MgSnH6 (P312)
functional: GGA-PBEsol
cell volume per atom: 10.1 A^3/atom

Ba6MgPbO2 (Fm-3m), (001) in-plane biaxial strain of -1%
functional: HSE
cell volume per atom: 33.7 A^3/atom

InAlSe3 (Cmc21), +1.5% biaxial strain in the (010) plane
functional: HSE06+D3
cell volume per atom: 26.3 A^3/atom

In5N2As2Sb (R3m), [0001] axis strained uniaxially by -2%
functional: GGA-PBEsol
cell volume per atom: 23.5 A^3/atom

Zr2PdAuGa4 (Amm2)
functional: GGA-PBEsol
cell volume per atom: 16.8 A^3/atom

Ni2CuAl (P4/mmm)
functional: GGA-PBEsol
cell volume per atom: 11.1 A^3/atom

Sc3Sb2Te (P63/mmc), [1-100] axis strained uniaxially by +1%
functional: GGA-PBEsol
cell volume per atom: 24.7 A^3/atom

Cs2TaOBr5 (I4mm), under 1.5 GPa
functional: PET-MAD-S 1.6 (machine-learned potential)
cell volume per atom: 31.0 A^3/atom

MoSi2-type HfPd2
functional: mBEEF
cell volume per atom: 16.5 A^3/atom

LiCuGa2Se2S2 (C2)
functional: PET-OMAD-S+D3(BJ) (machine-learned potential)
cell volume per atom: 19.6 A^3/atom

alpha-WB (I41/amd)
functional: MACE-MPA-0 (machine-learned potential)
cell volume per atom: 10.5 A^3/atom
experimental value: volume 10.27 Å³/atom (diffraction)

Co4ZnGa3 (P4/mmm)
functional: HISS
cell volume per atom: 11.2 A^3/atom

nickel germanide (P213), [111] axis strained uniaxially by +1%
functional: GGA-PBEsol
cell volume per atom: 12.7 A^3/atom
experimental value: unstrained NiGe (Pnma): volume 13.40 Å³/atom (diffraction)

TlGeP (P3m1)
functional: DFT-LDA
cell volume per atom: 24.9 A^3/atom

ZrP2O6Cl2 (P-3m1)
functional: HSE06+D3(BJ)
cell volume per atom: 15.7 A^3/atom

Cs2LiYI6 (Fm-3m), [110] axis strained uniaxially by +2%
functional: MACE-MPA-0 (machine-learned potential)
cell volume per atom: 44.9 A^3/atom

MgCd2Se3 (P3m1)
functional: WC
cell volume per atom: 27.4 A^3/atom

MoCo3 (P-6m2)
functional: r²SCAN
remark: doubtful
cell volume per atom: 12.1 A^3/atom
experimental value: MoCo3 (P63/mmc): volume 11.69 Å³/atom (diffraction)

Ni2Au3CuSn6 (P-31c), under 4 GPa
functional: r²SCAN
cell volume per atom: 19.2 A^3/atom

V3Al2C2N3 (R3m), (10-10) in-plane biaxial strain of -1%
functional: r²SCAN
cell volume per atom: 8.6 A^3/atom

half-Heusler TiPtGe (F-43m)
functional: r²SCAN
cell volume per atom: 17.6 A^3/atom

C7H8S (P21)
functional: HSE06+D3
cell volume per atom: 10.6 A^3/atom

HfTiRhAg3 (P4mm)
functional: SevenNet-l3i5 (machine-learned potential)
cell volume per atom: 17.5 A^3/atom

TaNb3N4 (P21/m), under 12 GPa
functional: r²SCAN
remark: doubtful: the cell's symmetry or starting geometry may have kept it from a lower structure
cell volume per atom: 10.4 A^3/atom

CuMg3O4 (R-3m)
functional: SevenNet-0 (machine-learned potential)
cell volume per atom: 9.7 A^3/atom

VReSe4 (Cm), under 4 GPa
functional: rVV10
cell volume per atom: 19.5 A^3/atom

SrZnSi2O6 (R-3)
functional: SOGGA
cell volume per atom: 12.1 A^3/atom

HfZrC2 (P3m1)
functional: SOGGA
cell volume per atom: 12.4 A^3/atom

Pb6SiSe8 (F-43m)
functional: HSE
cell volume per atom: 40.0 A^3/atom

Ba2HfTaO6 (P4/mmm), (110) in-plane biaxial strain of -1%
functional: GGA-PBEsol
cell volume per atom: 13.7 A^3/atom

AlIn2N2P (P3m1)
functional: MACE-MPA-0 (machine-learned potential)
cell volume per atom: 16.8 A^3/atom

Nb3Sb2 (R-3m)
functional: MACE-MPA-0 (machine-learned potential)
cell volume per atom: 20.9 A^3/atom